Calculated properties

- beryllium phosphorus nitride [No. 82], temperature: 300, doping: 19: a constant relaxation time in r2SCAN Seebeck coefficient with 10¹⁹ electrons per cm³ at 300 K from the bands alone -193 μV/K, Seebeck coefficient with 10¹⁹ holes per cm³ at 300 K from the bands alone 561 μV/K
- BaB₂O₂(OH)₂ [No. 12]: r2SCAN meta-GGA calculated band gap 2.89 eV
- KBrF₂ [No. 166]: HSE06 hybrid DFT energy of formation -1.80 eV per atom
- tychite (Na₆Mg₂(CO₃)₄(SO₄)): r2SCAN meta-GGA volume 11.4 Å³ per atom [measured: volume 11.59 Å³/atom (298 K, diffraction)]
- IrAsSe [No. 31]: HSE06 hybrid DFT calculated least direct gap 2.46 eV
- LiNbO3-type MgTiO3 [R3c]: HSE06 hybrid DFT calculated band gap 5.11 eV [measured: MgTiO3 (R-3): band gap 3.7 eV (298 K)]
- trisodium phosphate [No. 161]: r2SCAN meta-GGA density 2.71 g/cm³, energy above competing phases 29 meV/atom, cohesive energy 4.59 eV/atom [measured: Na3PO4 (P-421c): cohesive energy 4.6 eV per atom (enthalpy of atomisation at 298.15 K)]
- SrBi₂Te₄ [No. 166]: r2SCAN+rVV10 net moment 0.00 μB per atom
- NaRhSeS [P3m1], temperature: 300: DFT (PBEsol) lattice thermal conductivity in its best direction at 300 K by the Boltzmann equation in PBEsol 12.02 W/(m K), lattice thermal conductivity in PBEsol at 300 K in the worst direction 1.83 W/(m K), ratio of the lattice thermal conductivity in PBEsol at 300 K in the best direction to that in the worst 6.6, mean lattice thermal conductivity with one isotope of each element at 300 K by the Boltzmann equation in PBEsol 8.76 W/(m K), mean width of the phonons, as a share of their frequency, at 300 K by the Boltzmann equation in PBEsol 1.4 %, free path beyond which half of the heat is carried at 300 K by the Boltzmann equation in PBEsol 36.1 nm
- Be(BF₄)F [No. 9]: r2SCAN+rVV10 net moment 0.00 μB per atom
- CdV2O6 [C2/m]: PBE0 volume 14.4 Å³ per atom [measured: volume 12.01 Å³/atom (diffraction)]
- Na2SnP2 [Cmc21]: G₀W₀@r2SCAN (with r2SCAN's spin-orbit coupling added) calculated least direct gap by G0W0 with spin-orbit coupling 1.10 eV, calculated excess of the least direct gap over the band gap by G0W0 with spin-orbit coupling 0.00 eV
- CsScIn4Te8 [C2/m]: r2SCAN+rVV10 calculated least direct gap 0.99 eV
- Ni₂CuCdN [No. 123]: r2SCAN meta-GGA energy of formation -0.01 eV per atom
- LiUO₂(BO₃) [No. 1]: PBEsol, of the electrons alone, at long wavelengths refractive index 2.020, birefringence 0.322
- Ba₄Ta₂WO₁₂ [No. 166]: r2SCAN meta-GGA net moment 0.00 μB per atom
- CuZnSb [No. 216]: linear response in r2SCAN electron-phonon coupling λ 0.43
- LaB₃C₃ clathrate: r2SCAN, of the electrons alone, at long wavelengths refractive index 3.291, birefringence 0.000
- Na₂BiSbS₄ [No. 37]: r2SCAN, averaged at 300 K mean hole mass 0.46 mₑ
- RbBiW2O8 [C2/c]: r2SCAN+rVV10 volume 13.7 Å³ per atom
- Bi2Cu2HgS5 [R3m]: r2SCAN+rVV10 net moment 0.00 μB per atom
- anatase HfO2 [I41/amd]: r2SCAN meta-GGA energy of formation -3.77 eV per atom [measured: HfO2 (monoclinic, P21/c): formation enthalpy -1144.7 kJ/mol (298 K)]
- CsCl-type LuPd: PBEsol, at 300 K with vibrations volume at 300 K with vibrations by PBEsol 19.69 Å³ per atom [measured: volume 19.91 Å³/atom (diffraction)]
- W4Al [I4/m]: DFT-LDA reflectance at 58.4 nm by TDDFT 33.3 %, reflectance at 30.4 nm by TDDFT 0.77 %, depth of absorption at 58.4 nm by TDDFT 7.7 nm, depth of absorption at 30.4 nm by TDDFT 15.3 nm